* monoclinic NbTaLu2O8 [P2], fluorine on the oxygen site (site 2 of 4), 1 in 16: PBE (remark: doubtful) maximum spin magnetic moment on a single atom 0.327 μB
* rhombohedral AlY2LaO6 [R3], nitrogen on the oxygen site (next to 1 Al, 1 La and 2 Y), 16.7% N: r²SCAN (remark: doubtful) maximum spin magnetic moment on a single atom 0.534 μB
* cubic CrSrO3: HSE06 maximum spin magnetic moment on a single atom 1.823 μB; vs lab value: CrSrO3 (tetragonal perovskite, P4/mmm): ordered moment = 0.8 μB (for Cr, minority tetragonal phase)
* orthorhombic FeKCl3 [Pnma], (001) slab, 21.3 Å film: LDA maximum spin magnetic moment on a single atom 3.475 μB
* FeCoO4 [P2/m], sheet, 1 layer: HSE06 maximum spin magnetic moment on a single atom 2.891 μB
* rutile CoF2, (001) slab, 4.8 Å film: PBEsol maximum spin magnetic moment on a single atom 2.671 μB
* Cr2O2BrCl, two-dimensional (2D) nanosheet: r²SCAN maximum spin magnetic moment on a single atom 2.448 μB, mixing energy relative to isostructural CrOBr and CrOCl sheets -2.493 meV per atom
* rhombohedral Sn2CoMnO6 [R3]: rSCAN (remark: not the ground state) maximum spin magnetic moment on a single atom 4.500 μB
* θ-Al2O3, zirconium on the aluminum site (4-fold site), 1 in 12: LDA (remark: doubtful) maximum spin magnetic moment on a single atom 0.555 μB
* hexagonal VNb4S8 [P63/mmc]: PBEsol maximum spin magnetic moment on a single atom 1.397 μB
* orthorhombic Al6Co2RhCu3 [Cmmm]: LDA (remark: doubtful) maximum spin magnetic moment on a single atom 0.000 μB
* orthorhombic Ni2RbK3O4 [Amm2]: HSE06 maximum spin magnetic moment on a single atom 1.416 μB
* ilmenite TiNiO3: PBEsol maximum spin magnetic moment on a single atom 1.538 μB; vs lab value: ordered moment = 2.25 μB (powder, for Ni, neutron diffraction)
* rhombohedral Bi2MnTe4 [R-3m]: rev-vdW-DF2 maximum spin magnetic moment on a single atom 4.163 μB; vs lab value: ordered moment = 4.04 μB (for Mn, 10 K, neutron powder diffraction)
* rhombohedral IrCdSr3O6 [R-3c]: r²SCAN maximum spin magnetic moment on a single atom 0.428 μB
* orthorhombic Pd3Fe [Pmmm], (110) slab, 8.9 Å film: PBE (remark: doubtful: differences from other cells or methods may come from unequal k-meshes, smearings or other settings) maximum spin magnetic moment on a single atom 3.282 μB
* Li2CoCl4 [Cmmm]: PBE maximum spin magnetic moment on a single atom 2.463 μB; vs lab value: ordered moment = 2.19 μB (low temperature orthorhombic, for Co, 3.5 K, neutron powder diffraction)
* monoclinic TiSiO4 [C2], gallium on the silicon site, 1 in 6: PBEsol+U maximum spin magnetic moment on a single atom 0.155 μB
* YN [P63/mmc], O substituting for N, 1 in 24: HSE03 maximum spin magnetic moment on a single atom 0.015 μB
* trigonal AlBaSiH [P3m1], zinc on the aluminum site, under +0.5% of biaxial strain in the (0001) plane (on the ordered crystal's own axes), 1 in 9: HSE06 maximum spin magnetic moment on a single atom 0.084 μB
* spinel Cr2CdS4 [Fd-3m]: r²SCAN maximum spin magnetic moment on a single atom 3.073 μB; vs lab value: ordered moment = 3 μB (normal cubic spinel, single crystal, for Cr, 2 K, SQUID magnetometry)
* L12 FeNi3, (111) slab, 4.1 Å film: PBE maximum spin magnetic moment on a single atom 2.906 μB
* monoclinic CrLi2O3 [C2/c], (001) slab, 9.3 Å film: PBE+U maximum spin magnetic moment on a single atom 2.102 μB
* cubic Fe3Si [Fm-3m], (110) slab, 7.8 Å film: PBEsol maximum spin magnetic moment on a single atom 2.554 μB